DFT results

Task: estimate the PET-OMAD-S (machine-learned potential) result for Al3InP3Sb (Pmm2) (+3% biaxial strain parallel to (001)).
Answer: atomic volume 24 Å³ per atom

Task: estimate the PBEsol result for tellurium (Te) (P3_121) (at a pressure of 2 GPa).
Answer: atomic volume 30 Å³ per atom
When Te (P3121) at ambient pressure is measured, the volume is 33.94 Å³/atom (diffraction).

Task: estimate the r²SCAN result for Sc5LaO9 (Cm) (uniaxial strain ε = -0.8% along [010]).
Answer: atomic volume 12 Å³ per atom

Q: What does SG4 give for RhTa (P4/mmm)?
A: The atomic volume is 15 Å³ per atom.

Q: What does MACE-MPA-0 (machine-learned potential) give for Ba3As2P4N8O6 (P-1) (uniaxial strain ε = -1.2% along [001])?
A: The atomic volume is 14 Å³ per atom.

Q: What does rVV10 give for WZrS2Te2 (P3m1)?
A: The atomic volume is 25 Å³ per atom.

Task: estimate the HSE06 result for Al4Ga2N3As3 (Pmm2).
Answer: atomic volume 16 Å³ per atom

Q: What does MS-B86bl give for AlGa2InO6 (R-3) (at a pressure of 5 GPa)?
A: The atomic volume is 10 Å³ per atom.